Task: estimate the r²SCAN result for LiCu2TaSe4 (P-42m).
Answer: volume 25.0 Å³/atom

Q: What does r²SCAN+rVV10 give for monoclinic AgCd₂GaTe₂S₂ (Cm)?
A: The volume is 28.9 Å³/atom.

Q: What does r²SCAN give for tetragonal SrNi₂Si₂N (I4/mmm)?
A: The volume is 14.4 Å³/atom.

Q: What does r²SCAN give for LiNbO3-type PbZnO₃?
A: The volume is 12.2 Å³/atom.

Task: estimate the r²SCAN result for monoclinic Ho₄Pd₁₀In₂₁ (C2/m).
Answer: volume 20.9 Å³/atom

Q: What does r²SCAN give for tetragonal V₂Fe₃Pt₃ (P4/mmm)?
A: The volume is 13.5 Å³/atom.

Task: estimate the B3LYP result for rhombohedral La₁₆LuBi₁₅O₄₈ (R3).
Answer: volume 18.3 Å³/atom

Q: What does r²SCAN+rVV10 give for rhombohedral Ca₃Al₂O₆ (R3̄m)?
A: The volume is 13.6 Å³/atom.
Experiment gives Ca3Al2O6 (Pm-3m) a volume of 13.43 Å³/atom (diffraction).